At the PBEsol level, Mn<sub>3</sub>Pt in P-4m2, No. 115 ((001)-plane biaxial strain: -2.25%) shows a strain normal to the (001) plane of 1.860 %.

At the PBEsol level, Sn<sub>3</sub>SiGe<sub>4</sub> in Cm, No. 8 (uniaxially strained by -2.25% along [010]) shows a calculated band gap of 0.00 eV.

According to PW91, β′-MgAg ((001)-plane biaxial strain: +3%) has a volume of 19.0 Å³/atom. Measurements on unstrained MgAg (Pm-3m) find a volume of 18.00 Å³/atom (diffraction).

At the SevenNet-l3i5+D3(BJ) (machine-learned potential) level, Ga<sub>5</sub>As<sub>2</sub>Sb<sub>3</sub> in R3m, No. 160 ((0001)-plane biaxial strain: +1%) shows a volume of 26.1 Å³/atom.

According to r²SCAN+D3(BJ)-ATM, δ-gallium(II) selenide in P6<sub>3</sub>mc, No. 186 ((0001)-plane biaxial strain: +1.2%) (remark: without LO-TO splitting) has a highest zone-center phonon frequency of 305 cm-1. In the lab, unstrained GaSe (P-6m2) shows a highest zone-centre phonon of 306 cm⁻¹ (Raman).

At the PBEsol level, Pd2Ni6GeSi7 in Pm (-0.75% uniaxial strain along [010]) shows a volume of 12.7 Å³/atom.

At the PBE level, Tl<sub>3</sub>BrI<sub>2</sub> in P4/mmm, No. 123 shows a volume of 37.1 Å³/atom.

At the r²SCAN+rVV10 level, WNbP2Br2 in P-6m2 (-1.6% biaxial strain in the (0001) plane) shows a density of states within about 0.2 eV of the Fermi level of 0.692 states/eV per atom.

At the PBE0@PBE level, Zr<sub>3</sub>HfO<sub>8</sub> in I-42m, No. 121 shows a calculated smallest direct gap of 6.927 eV.

According to PW91, calcite-type VBO3 in R-3c has a density of states within about 0.2 eV of the Fermi level of 0.390 states/eV per atom, a spin polarisation near the Fermi level of 100 % and a largest spin moment on one atom of 1.903 μB.

According to LDA, Ti<sub>2</sub>NbVO<sub>8</sub> in Pmmm, No. 47 has a density of states within about 0.4 eV of the Fermi level of 0.427 states/eV per atom, a spin polarisation near the Fermi level of 54.83 % and a largest spin moment on one atom of 1.130 μB.

According to PET-OMat-S+D3(BJ) (machine-learned potential), Al<sub>8</sub>Se<sub>5</sub>S<sub>3</sub> in P3m1, No. 156 has a volume of 23.3 Å³/atom.